ordered Ba0.5Sr0.5Cl2 (P4/mmm) by PBEsol (remark: doubtful) -> m_e* 0.52 mₑ
Na2SrBe2F8 (R-3m), under +1.2% shear between [11-20] and [1-100] by DD-PBE0 -> computed energy band gap 13.05 eV
Sr3BiO6 (R-3), under uniaxial strain of -1% in the [0001] direction by r2SCAN -> mean lateral strain ε_lat 0.197 %
MgAl2HfO6 (R3) by MACE-MPA-0 (machine-learned potential) -> E_form -3.20 eV per atom
PtO (Fm-3m) by LDA -> computed energy band gap 0.00 eV; vs observed: PtO (phase not stated): band gap = 1.3 eV (anodic passive film on the metal)
Mn4FeAl5 (P4/mmm) by r2SCAN (remark: doubtful: it includes the strain energy of another functional's geometry) -> E_form -0.26 eV per atom
MnFe2Si (Fm-3m), -1% biaxial strain in the (001) plane by HSE06 -> magnetic moment 1.83 μB per atom; vs observed: unstrained MnFe2Si (L2_1, Fm-3m): saturation moment per atom = 0.583 μB
Hf2VSe4Te2 (P3m1), in the Mo2VSe4Te2 lattice by rev-vdW-DF2 -> electronic density of states near the Fermi level (within about 0.2 eV) 0.497 states/eV per atom, degree of spin polarisation around E_F -3.29 %, maximum spin magnetic moment on a single atom 0.795 Bohr magnetons
O (C2/c) by LDA -> average volume per atom 10.5 Å^3/atom
copper(II) hexafluorozirconate (P-31c) by r2SCAN -> ρ 4.191 g/cc, average nearest-neighbor distance 2.010 Å, cell length a 5.064 Å, unit-cell parameter c 9.591 Å, ⟨d⟩ from the Cu site to its 6 NNs 2.008 Å
Ga3NP2 (P3m1) by r2SCAN -> bulk modulus B 104 GPa
Ti5Al3 (Cmmm) by HSE06 -> average volume per atom 16.3 Å^3/atom
Rb2MgMnF6 (Fm-3m), ISPIN = 1 by r2SCAN -> computed energy band gap 0.00 eV
Mg4Bi2N (I4/mmm) by r2SCAN -> C33 101.0 GPa, C44 13.93 GPa, polycrystalline Poisson's ratio ν (Hill average) 0.341, v_L (polycrystal) 3.810 km/s, shear sound speed (polycrystalline) 1.872 km/s, Debye temperature from elastic constants 229.7 K
C2N2S3 (Pnma), at 4 gigapascals by r2SCAN+D3(BJ) -> average volume per atom 15.7 Å^3/atom; vs observed: C2N2S3 (Pnma) at ambient pressure: volume = 19.37 Å³/atom (diffraction)
CdHg3S3Se (Amm2) by Stillinger-Weber (force field) -> polycrystalline shear modulus in the Voigt-Reuss-Hill approximation 26.13 GPa, isotropic Young's modulus in the Voigt–Reuss–Hill (VRH) scheme 68.89 GPa, polycrystalline Poisson's ratio ν (Hill average) 0.318, v_L (polycrystal) 3.697 km/s, shear sound speed (polycrystalline) 1.909 km/s, Debye temperature from elastic constants 215.5 K
Zn3Hg2S4Te (Imm2) by Stillinger-Weber (force field) -> average volume per atom 23.4 Å^3/atom
Mn2CSb (P63/mmc) by PBEsol+DMFT -> largest lasting magnetic moment of any d shell in the paramagnetic regime 1.821 Bohr magnetons, maximum short-time (τ = 0) d-shell moment 2.594 Bohr magnetons, ratio of the quasiparticle effective mass to the band mass 3.605
PtWSe4 (R-3m) by LDA (remark: doubtful: it includes the strain energy of another functional's geometry) -> E_form -0.22 eV per atom
ZnAl4As4Te (R3m) by SG4 -> average volume per atom 23.7 Å^3/atom
TaWB (P4/mbm) by HSE06 -> lowest optical-branch frequency at the BZ center (negative for an imaginary mode) 98.12 cm-1
Zr6GaN (R-3) by PBEsol -> electronic density of states near the Fermi level (within about 0.2 eV) 0.943 states/eV per atom
FePd5 (P4/mmm) by WC -> electronic density of states near the Fermi level (within about 0.2 eV) 1.269 states/eV per atom, degree of spin polarisation around E_F -21.47 %, maximum spin magnetic moment on a single atom 3.129 Bohr magnetons
Sc6In2N (Fm-3m), (111) biaxial strain, ε = +1.5% by PET-OMat-S (machine-learned potential) -> average volume per atom 21.0 Å^3/atom